According to PET-OMat-S (machine-learned potential), orthorhombic TiCrRu₄Ir₂ in Cmmm, no. 65 has a transverse sound velocity v_t of the polycrystalline aggregate of 3.280 km/s and a Debye temperature derived from elastic moduli of 451.2 K.

According to r2SCAN, stannite-type Cu₂HgSnSe₄ (+1.5% [001]/[110] shear strain) has a mean nearest-neighbour distance of 2.471 Å, a minimum first-shell distance around Se of 2.416 Å and a distance from selenium to the furthest atom in its first coordination sphere of 2.689 Å.

According to SevenNet-0+D3(BJ) (machine-learned potential), tetragonal Li₂InGaSe₄ in I4̄, no. 82 (at p = 6 GPa) has a volume of 21 Å³ per atom.

According to TM, monoclinic Na₂TiCrTe₄ in P2/m, no. 10 has a net magnetization of 0.5 μ_B/atom.

At the PBEsol level, rhombohedral Ba₂SrB₂O₆ in R3̄m, no. 166 shows a static ε_r of 12.

At the PBEsol level, Sr2Bi2O2Te3 in C2/m (remark: doubtful) shows an ε_∞ (isotropic average) of 13.52 and a zero-frequency electronic refractive index (directional average) of 3.677.

At the PET-OMAD-S (machine-learned potential) level, tetragonal W₂GaP in P4mm, no. 99 (lattice parameters set to W₂SiP values) shows a lowest q = 0 optical phonon frequency ν_opt (minus sign if imaginary) of 146.7 cm^-1.

At the optB88-vdW level, δ-TaNO (biaxial ε_∥ = -3%, (001) plane) shows a calculated bandgap of 1.8 eV. In experiments on unstrained TaNO (P21/c), the band gap is 2.5 eV (approximate value).

According to LDA, orthorhombic InGaAl₂N₄ in Amm2, no. 38 (biaxial ε_∥ = -1.5%, (001) plane) has a calculated bandgap of 1.7 eV.

According to HSE06, chalcopyrite CuGaSe₂ (at p = 1 GPa) has a calculated bandgap of 1.4 eV. Experiment gives CuGaSe2 (chalcopyrite, I-42d) at ambient pressure a band gap of 1.65 eV.

According to PBEsol+SOC, trigonal Sc₅FeSe₆ in P3̄1m, no. 162 (lattice parameters set to Sc₅FeTe₆ values) has a DOS near E_F (about ±0.4 eV) of 0.923 states/eV per atom, a maximum local spin moment of 2.957 μB and a largest orbital moment magnitude on any atom of 0.175 μB.

According to r2SCAN, tetragonal LaRhAl₄Si₂ in P4/mmm, no. 123 (lattice parameters set to SrRhAl₄Si₂ values) has a mean nearest-neighbour distance of 2.559 Å and an average distance from the La site to its 16 nearest neighbors of 3.342 Å.

According to HSE06+D3(BJ), monoclinic CuInSe₂ in Pm, no. 6 (at p = 0.5 GPa) has a calculated minimum vertical band gap of 0.930 eV. In experiments on CuInSe2 (I-42d) at ambient pressure, the band gap is 1.03 eV.

At the r2SCAN level, monoclinic BaSn₂S₃ in C2/c, no. 15 shows a ρ of 4.043 g/cc, a mean nearest-neighbour distance of 2.654 Å, a lattice parameter along the a axis of 6.255 Å, a unit-cell edge length b of 13.35 Å, a unit-cell edge length c of 9.335 Å and a conventional unit cell angle β of 97.10 degrees. In the lab, BaSn2S3 (α, orthorhombic) shows a density of 4.828 g/cm³ (powder, experimental, below X-ray density).

According to PET-MAD-S 1.6+D3(BJ) (machine-learned potential), LaSCl in Pnma has a volume of 23 Å³ per atom. Measurements on LaSCl (Pbcm) find a volume of 28.01 Å³/atom (diffraction).

At the rev-vdW-DF2 level, Pt3Ag in P4/mmm shows a formation energy per atom of 0.0 eV per atom.

At the rigid-ion Morse (force field) level, orthorhombic Mg₂GeO₄ in Imma, no. 74 shows a volume of 11 Å³ per atom. Experiment gives Mg2GeO4 (Fd-3m) a volume of 10.01 Å³/atom (diffraction).

At the MACE-MPA-0 (machine-learned potential) level, orthorhombic Co₄HfTaSi₄ in Cmmm, no. 65 shows a lowest q = 0 optical phonon frequency ν_opt (minus sign if imaginary) of 57.47 cm^-1.

At the PBEsol level, trigonal TaGe in P3m1, no. 156 shows a lowest q = 0 optical phonon frequency ν_opt (minus sign if imaginary) of 38.76 cm^-1.

At the PBEsol level, tetragonal Zn₂GeSiP₄ in I4̄, no. 82 shows a bulk elastic modulus of 88 GPa.

At the HISS level, orthorhombic TaNb₅AsP₅ in Imm2, no. 44 shows a calculated bandgap of 0.0 eV.

At the vdW-DF-C09 level, tetragonal WO₃ in P4̄2₁m, no. 113 (-2.25% biaxial (100) strain at constant perpendicular cell length) shows an average in-plane normal stress (+ tensile, − compressive) of 0.514 GPa.

According to r2SCAN, B19 TiPt in Pmma has a formation energy per atom of -1.0 eV per atom.

According to WC, Hf2CS in R3m has a volume of 15 Å³ per atom.

According to LDA, MoVSe4 in P-6m2 has a net magnetization of 0.1 μ_B/atom.

According to r2SCAN, NiAs-type BaO in P6₃/mmc, no. 194 (+2.4% axial strain along [11̄00] at fixed cross-section) has a mean nearest-neighbour distance of 2.749 Å, a minimum first-shell distance around Ba of 2.749 Å and a distance from barium to the furthest atom in its first coordination sphere of 2.789 Å.

According to SevenNet-0 (machine-learned potential), B2 TiRu has a volume of 15 Å³ per atom. As measured, it has a volume of 14.42 Å³/atom (diffraction).

At the LDA level, trigonal ZrMoSe₃Te in P3m1, no. 156 (remark: doubtful: it includes the strain energy of another functional's geometry) shows a formation energy per atom of -0.8 eV per atom.

According to PBEsol, tetragonal ZrTaRh₂ in P4/mmm, no. 123 has a DOS near E_F (about ±0.2 eV) of 0.811 states/eV per atom, a mean Fermi velocity ⟨v_F⟩ of 3.529 10⁵ m/s, a modulus of rigidity (Hill average) of 47.95 GPa, a Hill-averaged Young's modulus of 132.7 GPa, an elastic modulus C11 of 213.2 GPa and an elastic modulus C12 of 151.8 GPa.

At the LDA level, orthorhombic VPd₂ in Cmcm, no. 63 shows a net magnetization of 0.1 μ_B/atom.

At the HSE06 level, Ir2Co5NiGe4 in Fmm2 (remark: doubtful: the cell isn't fully relaxed) shows a formation energy per atom of -0.2 eV per atom.

According to SevenNet-0 (machine-learned potential), NbS in P-6m2 (-2% biaxial strain in the (10-10) plane) has a lowest q = 0 optical phonon frequency ν_opt (minus sign if imaginary) of 228.2 cm^-1.